Computed values

At the r²SCAN level, NaMgBO₃ (space group C2/c) shows a lattice constant a of 4.987 Å, a lattice constant b of 8.793 Å, a lattice constant c of 5.476 Å, a density of 2.987 g/cm³, a mean distance to the nearest neighbour of 1.678 Å and a β of the conventional cell of 100.7 °. Measurements on it find a = 5.013, b = 8.801, c = 5.528 Å (295 K, powder X-ray diffraction, on the paper's own axes).

At the PBE+D3(BJ) level, Se (space group P3121) (-1.5% biaxial strain in the (0001) plane) shows a lattice constant a of 3.999 Å, a lattice constant c of 5.179 Å, a density of 5.485 g/cm³, a mean distance to the nearest neighbour of 2.453 Å, a shortest distance from Se to its first shell of neighbours of 2.453 Å and a longest distance from Se to its first shell of neighbours of 2.453 Å. In the lab, unstrained Se (grey, P3121) shows a density of 4810 kg/m³, or 4.81 g/cm³. In the lab, unstrained Se (γ, A8, P3121) shows a = 4.366, c = 4.954 Å (298 K).

According to PBEsol, InGaZnO₄ (space group R3m) (uniaxial [0001] strain of -1.5%) has a lattice constant a of 3.335 Å, a lattice constant c of 25.41 Å, a density of 6.391 g/cm³, a mean distance to the nearest neighbour of 1.979 Å, a shortest distance from In to its first shell of neighbours of 2.187 Å and a longest distance from In to its first shell of neighbours of 2.195 Å. Measurements on InGaZnO4 (amorphous) find a density of 5.9 g/cm³ (film, X-ray reflectivity).

At the LDA level, LiBS₂ (space group P3m1) (uniaxial [0001] strain of +2%) shows a lattice constant a of 3.280 Å, a lattice constant c of 6.249 Å, a density of 2.335 g/cm³, a mean distance to the nearest neighbour of 1.952 Å, a shortest distance from B to its first shell of neighbours of 1.757 Å and a longest distance from B to its first shell of neighbours of 1.757 Å.

At the PBEsol level, ZrTiN2 (space group P4/mmm) (at 3 GPa) shows a lattice constant a of 3.111 Å, a lattice constant c of 4.379 Å, a density of 6.546 g/cm³, a mean distance to the nearest neighbour of 2.190 Å, a shortest distance from Zr to its first shell of neighbours of 2.190 Å and a longest distance from Zr to its first shell of neighbours of 2.200 Å.

According to PBEsol, La₄Y₂O₉ (space group R3) (under biaxial strain of -0.5% in the (0001) plane) has a lattice constant a of 6.587 Å, a lattice constant c of 17.99 Å, a density of 6.467 g/cm³, a mean distance to the nearest neighbour of 2.322 Å, a shortest distance from Y to its first shell of neighbours of 2.210 Å and a longest distance from Y to its first shell of neighbours of 2.257 Å.

At the PBE+D3(BJ) level, AlBNP (space group P6̄m2) (uniaxial [112̄0] strain of -3%) shows a lattice constant a of 3.160 Å, a lattice constant c of 6.495 Å, a density of 2.500 g/cm³, a mean distance to the nearest neighbour of 1.801 Å, a shortest distance from P to its first shell of neighbours of 1.798 Å and a longest distance from P to its first shell of neighbours of 1.820 Å.

At the PBEsol level, Ba₂AlTaO₆ (space group P4/mmm) (at 12 gigapascals) shows a lattice constant a of 3.924 Å, a lattice constant c of 7.767 Å, a density of 8.034 g/cm³, a mean distance to the nearest neighbour of 2.087 Å and a mean distance from the Al site to its 6 nearest neighbours of 1.953 Å.

According to PBE+D3(BJ), WAsI (space group P6̄m2) has a lattice constant a of 3.353 Å, a lattice constant c of 12.73 Å, a density of 10.34 g/cm³, a mean distance to the nearest neighbour of 2.674 Å, a shortest distance from W to its first shell of neighbours of 2.552 Å and a longest distance from W to its first shell of neighbours of 2.797 Å.

At the PBE+U level, FeV2O3F6 (space group C2) shows a lattice constant a of 23.38 Å, a lattice constant b of 5.208 Å, a lattice constant c of 5.337 Å and a β of the conventional cell of 101.5 °.

At the PBE level, alarsite (AlAsO₄) shows a lattice constant a of 5.141 Å, a lattice constant c of 11.47 Å, a density of 3.149 g/cm³ and a mean distance to the nearest neighbour of 1.715 Å. Experimentally, AlAsO4 (P3121) has a = 5.027, c = 11.213 Å (293 K, diffraction) and a density of 3.36 g/cm³ (trigonal, 293 K, X-ray density).

At the PBEsol level, Mo3Cr3Si2 (space group R32) (+1.5% uniaxial strain along [0001]) shows a lattice constant a of 6.600 Å, a lattice constant c of 8.228 Å, a density of 8.026 g/cm³, a mean distance to the nearest neighbour of 2.409 Å, a shortest distance from Cr to its first shell of neighbours of 2.347 Å and a longest distance from Cr to its first shell of neighbours of 2.900 Å.